Simulation summary

GdPt2 (Fd-3m) by DFT-LDA => formation energy from the elements -1.1 eV atom⁻¹; vs experimental value: formation enthalpy -299.9 kJ/mol (powder, direct synthesis calorimetry)
B4 Be4 Na2 O11 (P1) by MS2 => atomic volume 10 Å3/atom
Rh (Fm-3m) by B3LYP => a 3.844 Å; vs experimental value: a = 3.8 Å (fcc, 298 K)
Ba3 Ho2 P4 S16 (Pbcn) by BEEF-vdW => formation energy from the elements -1.2 eV atom⁻¹
rhombohedral Bi2Te3 (R-3m) by OFR2, Reuss's bound, as under hydrostatic pressure => bulk modulus K 19 GPa; vs experimental value: bulk modulus 28.1 GPa (powder, equation-of-state fit below 3.2 GPa)
MnP-type nickel monosilicide (Pnma), at the r2SCAN geometry by RPA => formation energy from the elements -0.4 eV atom⁻¹; vs experimental value: formation enthalpy -85.772 kJ/mol
Cu2MnAl Heusler alloy (Fm-3m) by r2SCAN meta-GGA => atomic volume 13 Å3/atom; vs experimental value: volume 13.17 Å³/atom (diffraction)
rhombohedral cesium trichlorogermanate (R3m) by r2SCAN meta-GGA => a 7.743 Å, cell parameter along the c axis 9.498 Å